Benchmark for C2H8I3NSn (Pna21)

### Volume
| source | value | notes |
|---|---|---|
| measured | 17.76 Å³/atom | diffraction |
| r2SCAN+rVV10 | 16.91 Å³/atom | calculated |